First-principles data

Experimentally, AsS2 (P21) has a = 7.916, b = 9.937, c = 7.118 Å (on the paper's own axes). Calculations on AsS2 (P2_1, monoclinic) with HSE06+D3 yield an a-axis length of 7.247 angstrom, a unit cell dimension b of 10.22 angstrom, a c lattice constant of 8.042 angstrom and a cell angle beta (conventional cell) of 106.5 degrees.
Calculations on a neutral S interstitial in InGaS2 (I4/mcm) (32-atom cell) with r²SCAN+SOC yield an electronic density of states near the Fermi level (within about 0.4 eV) of 0.097 states/eV per atom.
Calculations on Be_O in hexagonal perovskite BaNiO3 (1/18 substitution) with r²SCAN+rVV10 yield a total spin magnetic moment of the cell of 2 Bohr magnetons and a largest on-site spin moment of 0.497 Bohr magnetons.
Calculations on PdAu2In6 (Immm, orthorhombic) with r²SCAN yield an electronic density of states near the Fermi level (within about 0.2 eV) of 0.304 states/eV per atom.